hexagonal manganese monogermanide (MnGe) (space group P6_3/mmc), (11-23) facet | r2SCAN meta-GGA | surface formation energy: 1.3 J/m²
ZrTi2C3 (space group P-3m1) | r2SCAN meta-GGA | cell volume per atom: 11 Å³ per atom
monoclinic La2In3N5 (space group P2_1) | r2SCAN meta-GGA | cell volume per atom: 18 Å³ per atom
orthorhombic PbInTiS4 (space group Pnma), (201) facet | r2SCAN meta-GGA | surface formation energy: 0.4 J/m²
orthorhombic Sc2Nb3Mn9Al (space group Imma), double counting: fixed, bands: r2scan, kelvin: 600 | r2SCAN+DMFT at 600 K with a fixed double counting | DMFT magnetic-ion character of the band-edge states (lesser of the two edge values, 0 if there is no gap or a broad band defines it): 0.00 %
alpha-ferric fluoride | r2SCAN+U | cell volume per atom: 13 Å³ per atom [experiment: volume 12.98 Å³/atom (diffraction)]
trigonal TiNiAs2 (space group P-3m1) | r2SCAN+rVV10 | ΔEf: -0.7 eV/atom
Ti5V2FeC8 (space group I4/mmm), double counting: fixed, bands: pbesol, kelvin: 600 | PBEsol+DMFT at 600 K with a fixed double counting | DMFT magnetic-ion character of the band-edge states (lesser of the two edge values, 0 if there is no gap or a broad band defines it): 0.00 %
tetragonal Tl2Cu4Co2S5 (space group I4/mmm) | r2SCAN meta-GGA | ΔEf: -0.3 eV/atom
monoclinic C5H5N3S3 (space group C2/c), (40-1) facet | r2SCAN+rVV10 | surface formation energy: 0.2 J/m²
trigonal AuMoN (space group P-3m1) | r2SCAN meta-GGA | net magnetic moment μ: 0.0 Bohr magnetons per atom
monoclinic Sr2LaCoO5 (space group P2_1/m) | r2SCAN+U | cell volume per atom: 15 Å³ per atom
zircon-type holmium chromate(V), double counting: following, kelvin: 600 | PBEsol+DMFT at 600 K (remark: 4f levels left out) | proportion of states on the magnetic ions at that gap's poorer edge: 0.00 %
cubic Fe2CoGe (space group F-43m) | r2SCAN meta-GGA | net magnetic moment μ: 1.5 Bohr magnetons per atom [experiment: saturation moment per atom 1.35 μB (polycrystal, 5 K, SQUID magnetometry at 5 T)]
monoclinic Ag3ScGeO5 (space group P2_1/c) | r2SCAN meta-GGA | net magnetic moment μ: 0.0 Bohr magnetons per atom
monoclinic Ir2Si3 (space group C2/m) | r2SCAN meta-GGA | ρ: 10.37 g/cm³ | energy above the lowest-energy combination of other phases: 75 meV per atom | cohesive energy (E_coh): 6.26 eV/atom | DOS(EF): 0.13 per eV per atom